B2 ZrCo (space group Pm-3m) by PET-OMat-S (machine-learned potential) -> volume 16.3 Å³/atom; vs lab value: volume 16.29 Å³/atom (diffraction)
rhombohedral Y3ScO6 (space group R-3, No. 148) by DFT-r2SCAN -> density 4.787 g/cm³, mean distance to the nearest neighbour 2.154 Å, lattice constant a 9.451 Å, lattice constant c 10.97 Å, shortest distance from Sc to another atom 2.108 Å